Calculated properties

| formula | symmetry | case | theory | remark | result | measured |
|---|---|---|---|---|---|---|
| AuBiH4 | Cmmm, No. 65 | P = 2 GPa | rev-vdW-DF2 | - | a 6.566 Å; b 7.272 Å; unit-cell parameter c 3.151 Å; mass per unit volume 9.052 g/cm3; average nearest-neighbor distance 1.865 Å; smallest first-neighbour distance of gold 1.720 Å | - |
| ordered Sc0.5Ga0.5N | R-3m, No. 166 | +1.5% uniaxial deformation along [0001] | DFT (PBE) | - | a 3.134 Å; unit-cell parameter c 15.17 Å; mass per unit volume 5.506 g/cm3; average nearest-neighbor distance 2.195 Å; smallest first-neighbour distance of nitrogen 2.182 Å; longest N–X distance (X = first-shell neighbor) 2.234 Å | - |
| InGaAl2N4 | Pmm2, No. 25 | - | DFT (PBEsol) | - | a 3.214 Å; b 6.469 Å; unit-cell parameter c 4.541 Å; mass per unit volume 5.180 g/cm3; average nearest-neighbor distance 1.938 Å | - |
| TaPtS4 | P2/m, No. 10 | P = 0.5 GPa | r²SCAN+D3(BJ) | - | a 5.599 Å; b 3.504 Å; unit-cell parameter c 5.991 Å; mass per unit volume 7.124 g/cm3; average nearest-neighbor distance 2.420 Å; smallest first-neighbour distance of tantalum 2.429 Å | - |
| HfZrNb2O8 | P2/m, No. 10 | -1.6% uniaxial deformation along [001] | DFT (PBE) | - | a 6.226 Å; b 3.589 Å; unit-cell parameter c 6.095 Å; mass per unit volume 7.549 g/cm3; average nearest-neighbor distance 2.163 Å; smallest first-neighbour distance of niobium 2.143 Å | - |
| TiMoSe4 | P-6m2, No. 187 | - | PBE+D3(BJ) | - | a 3.355 Å; unit-cell parameter c 12.47 Å; mass per unit volume 6.281 g/cm3; average nearest-neighbor distance 2.539 Å; smallest first-neighbour distance of titanium 2.537 Å; longest Ti–X distance (X = first-shell neighbor) 2.537 Å | - |
| ZrTi3O8 | P-4m2 | -1.2% biaxial strain in the (001) plane | DFT (PBE) | - | a 3.815 Å; unit-cell parameter c 10.16 Å; mass per unit volume 4.074 g/cm3; average nearest-neighbor distance 1.968 Å; smallest first-neighbour distance of zirconium 2.015 Å; longest Zr–X distance (X = first-shell neighbor) 2.230 Å | - |
| GeSb2Se4 | R3m | - | rVV10 | - | a 4.088 Å; unit-cell parameter c 39.54 Å; mass per unit volume 5.503 g/cm3; average nearest-neighbor distance 2.825 Å | - |
| Ga3PAs2 | Cm, No. 8 | +1% uniaxial deformation along [010] | DFT (PBE) | - | a 6.915 Å; b 12.13 Å; unit-cell parameter c 6.917 Å; mass per unit volume 4.728 g/cm3; average nearest-neighbor distance 2.430 Å; smallest first-neighbour distance of arsenic 2.455 Å | - |
| ordered Ta0.4Nb0.6As | C2/m, No. 12 | P = 3 GPa | DFT (r2SCAN) | - | a 12.55 Å; b 3.410 Å; unit-cell parameter c 9.285 Å; mass per unit volume 9.177 g/cm3; average nearest-neighbor distance 2.575 Å; smallest first-neighbour distance of tantalum 2.536 Å | - |
| Pb3SnTi2O9 | Cmmm, No. 65 | P = 4.5 GPa | DFT (r2SCAN) | - | a 5.596 Å; b 16.78 Å; unit-cell parameter c 3.966 Å; mass per unit volume 8.741 g/cm3; average nearest-neighbor distance 2.089 Å; smallest first-neighbour distance of tin 1.983 Å | - |
| GaAlAsSb | P3m1, No. 156 | - | DFT (PBEsol) | - | a 4.163 Å; unit-cell parameter c 27.44 Å; mass per unit volume 4.732 g/cm3; average nearest-neighbor distance 2.523 Å; smallest first-neighbour distance of arsenic 2.462 Å; longest As–X distance (X = first-shell neighbor) 2.521 Å | - |
| tetragonal SrSnO3 | - | +1.5% uniaxial deformation along [001] | DFT (PBEsol) | - | a 5.645 Å; unit-cell parameter c 8.378 Å; mass per unit volume 6.327 g/cm3; average nearest-neighbor distance 2.168 Å; smallest first-neighbour distance of oxygen 2.051 Å; longest O–X distance (X = first-shell neighbor) 2.095 Å | unstrained SrSnO3 (perovskite, Pnma): density = 6.434 g/cm³ (from unit-cell volume) |
| InLiO | C2/m, No. 12 | - | DFT (PBEsol) | - | a 6.352 Å; b 7.529 Å; unit-cell parameter c 8.439 Å; mass per unit volume 4.676 g/cm3; average nearest-neighbor distance 1.978 Å; conventional-cell β 104.2 ° | - |
| 2H-Ge | - | -2% biaxial strain parallel to (0001) | DFT (PBE) | - | a 3.983 Å; unit-cell parameter c 6.741 Å; mass per unit volume 5.209 g/cm3; average nearest-neighbor distance 2.459 Å; smallest first-neighbour distance of germanium 2.459 Å; longest Ge–X distance (X = first-shell neighbor) 2.500 Å | Ge (P63/mmc): a = 3.986, c = 6.577 Å (nanostructure, synchrotron X-ray diffraction); unstrained Ge (α, Fd-3m): density = 5.32 g/cm³ |
| hexagonal BaTiO3 | P63/mmc | -2% biaxial strain in the (0001) plane | DFT (PBE) | - | a 5.659 Å; unit-cell parameter c 14.22 Å; mass per unit volume 5.889 g/cm3; average nearest-neighbor distance 2.142 Å; smallest first-neighbour distance of oxygen 1.955 Å; longest O–X distance (X = first-shell neighbor) 2.006 Å | unstrained BaTiO3 (hexagonal, P63/mmc): a = 5.74, c = 14.05 Å, density = 5.806 g/cm³ |
| MnMoN2 | P-6m2 | at 3 GPa | DFT (PBEsol) | - | a 2.808 Å; unit-cell parameter c 10.48 Å; mass per unit volume 8.308 g/cm3; average nearest-neighbor distance 2.062 Å | - |
| W2Mo2S3Se5 | P3m1, No. 156 | -0.75% biaxial strain parallel to (0001) | PBE+D3(BJ) | - | a 3.204 Å; unit-cell parameter c 25.04 Å; mass per unit volume 7.836 g/cm3; average nearest-neighbor distance 2.464 Å; smallest first-neighbour distance of molybdenum 2.403 Å; longest Mo–X distance (X = first-shell neighbor) 2.521 Å | - |
| Cs3Mn8O17 | C2/m, No. 12 | - | PBE+U | - | a 16.26 Å; b 4.020 Å; unit-cell parameter c 11.77 Å; conventional-cell β 97.30 ° | - |
| In4TeSe2S | P3m1, No. 156 | -2.4% uniaxial deformation along [1-100] | PBE+D3(BJ) | - | a 4.007 Å; unit-cell parameter c 16.74 Å; mass per unit volume 5.459 g/cm3; average nearest-neighbor distance 2.667 Å; smallest first-neighbour distance of sulfur 2.567 Å; longest S–X distance (X = first-shell neighbor) 2.585 Å | - |
| LaIrSi3 | I4mm, No. 107 | -1% biaxial strain parallel to (001) | DFT (r2SCAN) | - | a 4.244 Å; unit-cell parameter c 9.943 Å; mass per unit volume 7.702 g/cm3; average nearest-neighbor distance 2.531 Å; smallest first-neighbour distance of iridium 2.382 Å; longest Ir–X distance (X = first-shell neighbor) 2.389 Å | unstrained LaIrSi3 (I4mm): a = 4.282, c = 9.839 Å |
| WAg | Cmmm | at 5 GPa | DFT (PBEsol) | doubtful | a 3.081 Å; b 4.292 Å; unit-cell parameter c 4.744 Å; longest W–X distance (X = first-shell neighbor) 3.199 Å | - |
| ordered Cd0.2Zn0.8S | I-4m2, No. 119 | +2% biaxial strain parallel to (110) | DFT (PBE) | - | a 3.897 Å; unit-cell parameter c 28.45 Å; mass per unit volume 4.111 g/cm3; average nearest-neighbor distance 2.395 Å; smallest first-neighbour distance of cadmium 2.557 Å; longest Cd–X distance (X = first-shell neighbor) 2.557 Å | - |
| In3GaTe2Se2 | P3m1 | +1% biaxial strain in the (0001) plane | PBE+D3(BJ) | - | a 4.171 Å; unit-cell parameter c 16.60 Å; mass per unit volume 5.493 g/cm3; average nearest-neighbor distance 2.694 Å; smallest first-neighbour distance of gallium 2.621 Å; longest Ga–X distance (X = first-shell neighbor) 2.706 Å | - |